Calculated properties

Ru2DyB (#62), (101) surface by RPBE => RPBE adsorption energy of N -1.42 eV
Al2Ir3Ti3 (#160) by PBEsol => enthalpy of formation -0.83 eV per atom
IrIn7Ag8Te8Se8 (#5), (22-1) surface by r²SCAN+rVV10 => surface energy 0.43 J/m^2
orthorhombic barium metaniobate (#20), point defect Ag_Ba by r²SCAN, against HSE06's band edges => donor depth below Ec 2.87 eV, depth of the defect's deepest level from the nearer band edge 2.01 eV, Ag acceptor transition level relative to the VBM 2.01 eV
TcSi (P213), (110) surface by r2SCAN => surface energy 2.49 J/m^2
Sc5MgGa3 (P63/mcm) by r2SCAN => atomic volume 20.0 Å³ per atom
Ni7SrGe12O32 (#8) by r²SCAN+U (remark: the magnetic order is undecided) => max. atomic moment 1.70 μ_B, magnetisation μ0M 0.04 T, energy advantage of parallel spin alignment over the best alternative arrangement -1 meV per magnetic atom
Ga7PdFe8Te8O48 (#5) by r2SCAN => shear modulus 93 GPa, modulus of elasticity 239 GPa
BeAl2O4 (beryllium aluminium oxide) (#62) by r²SCAN+U => atomic volume 8.1 Å³ per atom; vs measured: volume = 8.14 Å³/atom (diffraction)
ScCu2O4 (#15), (111) surface by r2SCAN => surface energy 1.19 J/m^2
Pd2B (#58), (110) surface by r2SCAN => Ead (intact H2S, r2SCAN) -0.92 eV
SnTbO3Cl (#12) by HSE06 (remark: 4f levels left out) => theoretical minimum direct band gap 4.97 eV